DFT results

| crystal | space group | case | method | volume [Å³ per atom] | experimental value |
|---|---|---|---|---|---|
| tetragonal AsRu2SiSr | I4mm | - | DFT (r2SCAN) | 18.7 | - |
| cubic Na3Sb | - | uniaxially strained by -1% along [001] | DFT-PBEsol | 25.7 | unstrained Na3Sb (P63/mmc): volume 29.48 Å³/atom (diffraction) |
| monoclinic Cr-W-Cu compound CrWCu8 | P2/m | - | DFT-PBEsol | 11.9 | - |
| orthorhombic tantalum silicide TaSi2 | Cmcm | - | SG4 | 14.7 | TaSi2 (P6422): volume 14.47 Å³/atom (diffraction) |